Calculated properties

| formula | symmetry | case | functional | result | experiment |
|---|---|---|---|---|---|
| orthorhombic dicadmium stannate | - | uniaxial [001] strain of +2.25% | DFT (PBEsol) | wavenumber of the lowest-lying optical phonon at the Brillouin zone centre (negative if imaginary) 75.32 1/cm; directionally averaged lattice thermal conductivity κL at 300 K 5.286 W m⁻¹ K⁻¹; average lattice thermal conductivity of the isotopically pure crystal at 300 K 5.327 W m⁻¹ K⁻¹ | - |
| GaBiTeSe | Cm, No. 8 | - | HISS | calculated bandgap 0.67 eV | - |
| wurtzite CdS | P63mc | -0.75% uniaxial strain along [1-100] | hybrid DFT (HSE06) | calculated bandgap 2.16 eV | unstrained CdS (P63mc): band gap = 2.42 eV |
| Cu2In | I4/mmm, No. 139 | - | optB88-vdW | atomic volume 15.3 Å3/atom | - |